* monoclinic KAg3Se2 (C2/m), +3% biaxial strain in the (010) plane, other dimensions held: r2SCAN calculated band gap 0.26 eV [experiment: unstrained KAg3Se2 (C2/m): optical gap 1.0 eV (roughly, an indirect gap, at an unstated temperature, by UV–vis spectroscopy)]
* trigonal HfSiC2 (P3m1): revPBE calculated band gap 1.12 eV
* rhombohedral RbAsF6 (R-3): HSE06 calculated band gap 7.37 eV
* orthorhombic ordered Ge0.25Si0.75O2 (Immm), +0.75% biaxial strain in the (001) plane: HSE06@PBE calculated band gap 5.70 eV
* trigonal ordered CdS0.5Se0.5 (P3m1), at 0.5 GPa: GW (G₀W₀@PBEsol) calculated band gap 1.41 eV
* orthorhombic CoAg2Cu (Pmm2), at 12 GPa: WC calculated band gap 0.00 eV
* rhombohedral YLuO3 (R3c), +0.75% uniaxial strain along [11-20]: PBE0 calculated band gap 6.72 eV
* tetragonal ordered Ge0.5Si0.5O2 (I41md): r2SCAN0 calculated band gap 6.38 eV
* PbSnSTe (R3m), -1% biaxial strain in the (0001) plane: LDA calculated band gap 0.00 eV
* SnSiO4 (Cmmm), +1.5% biaxial strain in the (001) plane: HSE06@PBE calculated band gap 3.42 eV
* PbSiO4 (F-43m): HSE06 calculated band gap 2.45 eV
* monoclinic ordered Hf0.25Ti0.75O2 (P2/m): HSE06 calculated band gap 3.63 eV
* monoclinic ordered Ga0.5Al0.5N (Cm), +2.4% biaxial strain in the (001) plane: HSE06@PBE calculated band gap 3.68 eV
* hexagonal WS2 (P63/mmc), +1% uniaxial strain along [11-20]: GW (G₀W₀@PBE) calculated band gap 1.36 eV [experiment: unstrained WS2 (2H, P63/mmc): band gap 1.35 eV]
* Hf3Ti5N8 (P4/mmm): BLYP calculated band gap 0.00 eV
* Pb2HfSnO6 (P4/mmm): PBE0 calculated band gap 4.33 eV
* hP12-WB2, -2.4% biaxial strain in the (10-10) plane, other dimensions held: PBE calculated band gap 0.00 eV [experiment: unstrained WB2 (P63/mmc): band gap 0 eV (metallic, no gap)]
* BaHgO2 (R-3m): r2SCAN calculated band gap 2.89 eV
* orthorhombic MgGeN2 (Pna21), +3% uniaxial strain along [010], other dimensions held: WC calculated band gap 2.53 eV [experiment: MgGeN2 (Pna21): band gap 4.28 eV (film, optical transmittance)]
* monoclinic ZnI2O6 (P21), -0.75% biaxial strain in the (001) plane: PBE0@PBE calculated band gap 5.48 eV [experiment: unstrained ZnI2O6 (P21): band gap 3.9 eV (powder, optical absorption edge)]
* trigonal WNbS2Se2 (P3m1), +1.6% biaxial strain in the (0001) plane: LDA calculated band gap 0.00 eV
* CuGe2TiO5 (P3m1): rev-vdW-DF2 calculated band gap 0.00 eV
* orthorhombic ordered Cd0.25Zn0.75S0.5Te0.5 (Cmm2), -1% biaxial strain in the (010) plane: HSE06@PBE calculated band gap 1.46 eV
* CdCl2, sheet, -0.8% biaxial strain in its plane: HSE06 calculated band gap 5.27 eV
* CoSO4 (Cmcm): HSE06 calculated band gap 4.73 eV
* MoSeTe, freestanding sheet: rSCAN calculated band gap 0.16 eV
* NbO2 (Pbca), +2% biaxial strain in the (001) plane: PBE calculated band gap 0.00 eV [experiment: unstrained NbO2 (I41/a): band gap 0.88 eV]
* W3NbSe5Te3 (P3m1): LDA calculated band gap 0.00 eV
* YNbO4 (P-4m2), at 12 GPa: PBEsol calculated band gap 1.61 eV [experiment: YNbO4 (monoclinic fergusonite, C2/c) at ambient pressure: band gap 4.55 eV (powder, UV-vis diffuse reflectance)]
* rutile (TiO2), -3% biaxial strain in the (001) plane: PBEsol calculated band gap 1.86 eV [experiment: unstrained TiO2 (rutile, P42/mnm): band gap 3.0 eV]
* Cd2HgS2Se (P3m1), +0.8% biaxial strain in the (0001) plane: HSE06@PBE calculated band gap 0.95 eV
* HfZrGe2O8 (Pmm2), at 2 GPa: LDA calculated band gap 0.95 eV